1. tetragonal CdKP [P4/nmm, #129]: PET-OMat-S+D3(BJ) (machine-learned potential) average volume per atom 24.9 Å3/atom
2. rhombohedral GeLa₂MgO₆ [R-3, #148]: PBE0 average volume per atom 11.7 Å3/atom
3. cubic PdSnZr [F-43m, #216]: DFT (LDA) average volume per atom 20.3 Å3/atom; vs measured: volume = 21.05 Å³/atom (diffraction)
4. CdPtSn [F-43m]: WC average volume per atom 21.7 Å3/atom
5. tetragonal As₂CsKMg₂ [P4mm, #99]: DFT (r2SCAN) average volume per atom 29.5 Å3/atom
6. orthorhombic GaInN₃Sc [Imm2, #44]: r²SCAN+rVV10 average volume per atom 11.2 Å3/atom
7. rhombohedral Cl₃H₄NSn [R3, #146], external pressure of 3 GPa: rVV10 average volume per atom 17.3 Å3/atom
8. orthorhombic Fe₂Pt [Cmmm, #65]: HISS (remark: doubtful: it relaxed to a cell whose proportions differ from the given one's by over 8%) average volume per atom 14.4 Å3/atom
9. tetragonal LuSe₄V [I4₁/a, #88]: SevenNet-l3i5 (machine-learned potential) average volume per atom 23.7 Å3/atom
10. NaLiSrSiO4 [I-4], -3% biaxial strain in the (001) plane: DFT-PBEsol average volume per atom 11.7 Å3/atom
11. Ta8Al [I4/mmm], -1% biaxial strain in the (001) plane: DFT-PBEsol average volume per atom 17.4 Å3/atom
12. orthorhombic B₄Cl₃FSe₄ [Amm2, #38]: SevenNet-l3i5+D3(BJ) (machine-learned potential) average volume per atom 24.4 Å3/atom
13. tetragonal AlAu₄ [I4/m, #87]: DFT-PBEsol average volume per atom 16.5 Å3/atom; vs measured: AlAu4 (P213): volume = 16.59 Å³/atom (diffraction)
14. triclinic As₂NbP₂Ta [P-1, #2]: r²SCAN+D3(BJ)-ATM average volume per atom 17.0 Å3/atom
15. tetragonal AsLaPt [I4₁md, #109], (110) in-plane biaxial strain of +1.5%: OFR2 average volume per atom 22.6 Å3/atom
16. Mg3In2O6 [R3m]: PET-MAD-S 1.6 (machine-learned potential) average volume per atom 12.8 Å3/atom
17. orthorhombic AgAsCu₂O₄ [Pmn2₁, #31]: MACE-MPA-0 (machine-learned potential) average volume per atom 13.2 Å3/atom
18. monoclinic Ge₅P₆Sn [Cm, #8]: rVV10 average volume per atom 23.5 Å3/atom
19. orthorhombic Br₄Cs₃Fr [Cmmm, #65]: r²SCAN+D3(BJ)+SOC average volume per atom 48.5 Å3/atom
20. triclinic Al₄P₂Sb₃Sc [P1, #1]: PET-OMat-S (machine-learned potential) average volume per atom 27.0 Å3/atom
21. In2PbGeTe2 [Cm]: vdW-DF3-opt2 average volume per atom 34.9 Å3/atom
22. orthorhombic Al₃AsInP₃ [Pmm2, #25]: TM average volume per atom 22.0 Å3/atom
23. orthorhombic AlAs₂B₂P [Imm2, #44], uniaxially strained by +3.6% along [010]: PET-OMat-S (machine-learned potential) average volume per atom 16.4 Å3/atom
24. rhombohedral Sc₂Se₃ [R-3m, #166]: PET-OMat-S+D3(BJ) (machine-learned potential) average volume per atom 23.5 Å3/atom
25. tetragonal CuInMg [P4/nmm, #129]: r²SCAN+SOC average volume per atom 18.8 Å3/atom
26. cubic AlAuCuZn [F-43m, #216]: mBEEF average volume per atom 14.1 Å3/atom
27. monoclinic AsCaMg₂P [Cm, #8]: DFT (r2SCAN) average volume per atom 22.4 Å3/atom
28. SiO2 [C2221], at 6 GPa: DFT (LDA) average volume per atom 12.0 Å3/atom; vs measured: SiO2 (C2221) at ambient pressure: volume = 15.08 Å³/atom (diffraction)
29. Cu2ZnHfS2Te2 [Fmm2], at 4 GPa: DFT (r2SCAN) average volume per atom 22.3 Å3/atom
30. orthorhombic AgSeTeY [Cmm2, #35]: r²SCAN+SOC average volume per atom 27.1 Å3/atom
31. monoclinic Br₂ClHRb₄ [P2/m, #10]: hybrid DFT (HSE06) average volume per atom 37.7 Å3/atom
32. rhombohedral F₃O₃Rb₃W [R3, #146]: DFT-PBEsol average volume per atom 18.9 Å3/atom